Simulation summary

inverse perovskite Ti₃InN by r²SCAN → cell parameter a 4.187 Å, D_calc 6.162 g/cm^3, mean NN distance 2.267 Å; vs experiment: a = 4.19 Å (powder), density 6.15 g/cm³ (cubic, X-ray density)
BeHg3Te2S2 (Cmm2) by r²SCAN → average volume per atom 27.1 Å³ per atom
MgHfRh₄Zn₂ (P4/mmm, no. 123) by r2SCAN+SOC → theoretical band-gap energy 0.00 eV
ordered Ge₀.₂₅Si₀.₇₅ (P-6m2, no. 187), -1% (0001) biaxial strain by Tersoff (force field) → average volume per atom 20.3 Å³ per atom
LiHfRhPb (F-43m, no. 216) by vdW-DF3-opt1 (remark: without LO-TO splitting) → highest optical phonon frequency at Γ 366 cm^-1
In₇Pb₂ (P-31m, no. 162) by HSE12s → average volume per atom 27.8 Å³ per atom
2H-SiC (P6₃mc, no. 186), (11-20)-plane biaxial strain: +2.4%, cell clamped out of plane by HSE06+BSE → refractive index at 589 nm including excitonic effects 2.748; vs experiment: unstrained SiC (2H, P63mc): refractive index 2.6686 (at 500 nm)
BeCdZn₂Se₄ (Cm, no. 8) by mBJ → electron effective mass 0.21 m0